{"compound": "CuRhPt₄Al₆", "space_group": "I4/mmm", "method": "HISS", "volume [Å³/atom]": 14.0}
{"compound": "SrCu₂O₂", "space_group": "I4₁/amd", "system": "+1.5% (001) biaxial strain", "method": "rigid-ion Morse (force field)", "remark": "doubtful: it relaxed to a cell whose proportions differ from the given one's by over 8%", "energy relative to the unstrained cell [meV/atom]": 1.718, "mean in-plane stress, positive in tension [GPa]": 1.292}
{"compound": "Hf₂NbSe₂Te₄", "space_group": "P3m1", "method": "v2-sregTM", "density of states within about 0.2 eV of the Fermi level [states/eV per atom]": 0.398}
{"compound": "rutile-type ZrO₂", "method": "rigid-ion Morse (force field)", "lowest optical phonon at the zone centre (negative if imaginary) [cm⁻¹]": 145.5}
{"compound": "ScInAl₂N₄", "space_group": "C2/m", "system": "+0.8% (100) biaxial strain", "method": "evGW@r2SCAN", "calculated smallest direct gap [eV]": 3.937}
{"compound": "MnPtF₆", "space_group": "R-3", "method": "PBEsol+DMFT", "largest lasting moment of a d shell in the paramagnet [μB]": 4.880, "largest instantaneous moment of a d shell [μB]": 4.893}
{"compound": "MgNb₂O₆", "space_group": "Amm2", "method": "r2SCAN", "formation energy [eV/atom]": -2.80, "experimental value": "MgNb2O6 (Pbcn): formation enthalpy = -2576 kJ/mol (powder, DSC heat of reaction of MgO with Nb2O5)"}
{"compound": "Pb₃CdSnS₅", "space_group": "R3m", "system": "uniaxial strain ε = +0.5% along [0001]", "method": "r2SCAN+rVV10", "volume [Å³/atom]": 24.5}
{"compound": "MgBeZnSe₃", "space_group": "P3m1", "system": "applied [1-100]–[0001] shear of +2.4%", "method": "r2SCAN", "lowest optical phonon at the zone centre (negative if imaginary) [cm⁻¹]": 47.03, "mean electronic relative permittivity": 5.346, "long-wavelength refractive index (mean over directions)": 2.312}
{"compound": "TiIr₇", "space_group": "Fm-3m", "method": "LDA", "calculated band gap [eV]": 0.00}
{"compound": "CdSc₂ZrO", "space_group": "P4/mmm", "method": "HSE06", "density of states within about 0.2 eV of the Fermi level [states/eV per atom]": 0.429, "shear modulus (Hill average) [GPa]": 72.99, "Young's modulus (Hill average) [GPa]": 181.1, "elastic constant C11 [GPa]": 197.5, "elastic constant C12 [GPa]": 73.58, "elastic constant C13 [GPa]": 68.92}
{"compound": "SrCaSn₂S₄", "space_group": "P2/m", "method": "r2SCAN", "density [g/cm³]": 4.032, "mean distance to the nearest neighbour [Å]": 2.915, "lattice constant a [Å]": 7.184, "lattice constant b [Å]": 4.146, "lattice constant c [Å]": 7.228, "β of the conventional cell [°]": 109.3}